Simulation summary

vdW-DF2 gives KBrCl$_{2}$ (R$\bar{3}$m) (fixed RbBrCl$_{2}$ cell) (remark: without LO-TO splitting) a highest optical phonon frequency at Γ of 230 1/cm.
DFT-r2SCAN predicts that MnW$_{3}$Ta$_{2}$ (R$\bar{3}$m) (fixed Ta$_{2}$V$_{3}$Mn cell) (remark: without LO-TO splitting) has a highest optical phonon frequency at Γ of 400 1/cm.
DFT-HSE06 gives InNiCu$_{2}$ (P4/mmm) (remark: without LO-TO splitting) a highest optical phonon frequency at Γ of 218 1/cm.
PBE0 predicts that InZn$_{2}$NO$_{2}$ (Cmc2$_{1}$) (remark: without LO-TO splitting) has a highest optical phonon frequency at Γ of 606 1/cm.
PET-OMAD-S (machine-learned potential) predicts that GaY$_{3}$Se$_{2}$ (Immm) (remark: without LO-TO splitting) has a highest optical phonon frequency at Γ of 203 1/cm.
PET-OMat-S (machine-learned potential) predicts that Ga$_{2}$CuPdHf (I$\bar{4}$m2) (remark: without LO-TO splitting) has a highest optical phonon frequency at Γ of 277 1/cm.
DFT-PBEsol gives B2 CoGa (Pm-3m) (remark: without LO-TO splitting) a highest optical phonon frequency at Γ of 245 1/cm.
DFT-HSE06 gives Ir$_{2}$HfSc$_{2}$ (P$\bar{3}$m1) ([11$\bar{2}$0] axis strained uniaxially by +0.75%) (remark: without LO-TO splitting) a highest optical phonon frequency at Γ of 263 1/cm.
DFT-PBEsol gives OsKCsO$_{4}$ (I$\bar{4}$) (remark: without LO-TO splitting) a highest optical phonon frequency at Γ of 884 1/cm.
PET-OMAD-S (machine-learned potential) predicts that A15 Nb$_{3}$Sb (under 2 GPa) (remark: without LO-TO splitting) has a highest optical phonon frequency at Γ of 239 1/cm. Experimentally, Nb3Sb (Pm-3n) at ambient pressure has a highest zone-centre phonon of 257 cm⁻¹ (single crystal, 283 K, Raman scattering).
DFT-PBEsol predicts that Sn$_{8}$AuAgIr$_{2}$ (I4/mmm) (remark: without LO-TO splitting) has a highest optical phonon frequency at Γ of 170 1/cm.
DFT-HSE06 gives NiNb (P2$_{1}$/m) (remark: without LO-TO splitting) a highest optical phonon frequency at Γ of 259 1/cm.